Formula; Space group; System; Functional; Result; measured
tetragonal Ni9Co2Pt; #123; at 4 GPa; LDA+SOC; calculated band gap 0.00 eV; -
triclinic Zr2HfS5Te; #1; -; HSE06+D3; "lattice constant a 6.400 Å; unit cell dimension b 6.401 Å; lattice parameter c 7.320 Å; mass density 4.802 g cm⁻³; nearest-neighbor distance averaged over all atoms 2.575 Å; shortest Hf–X distance (X in the first shell) 2.525 Å"; -
rhombohedral YMg2SbO6; #146; +3.6% shear, axes [0001] and [1-100]; HSEsol; calculated band gap 5.22 eV; -
monoclinic C10H6O6; #15; at 1.5 GPa; BEEF-vdW; average volume per atom 10.0 Å^3/atom; C10H6O6 (C2/c) at ambient pressure: volume 10.47 Å³/atom (296 K, diffraction)